Simulation summary

* Ca2 H1 Sb1 (P4/nmm, #129): PBEsol volume 22.1 Å³ per atom
* Pb2RuTaO6 (P4/mmm), +2% biaxial strain in the (110) plane: r²SCAN volume 13.2 Å³ per atom
* Cu3AgNb4O12 (P1), at 5 GPa: PBEsol volume 10.9 Å³ per atom
* hexagonal chromium disilicide, +2% axial strain in the [11-20] direction: SCAN+rVV10 volume 11.7 Å³ per atom; vs measured: unstrained CrSi2 (P6422): volume = 12.02 Å³/atom (diffraction)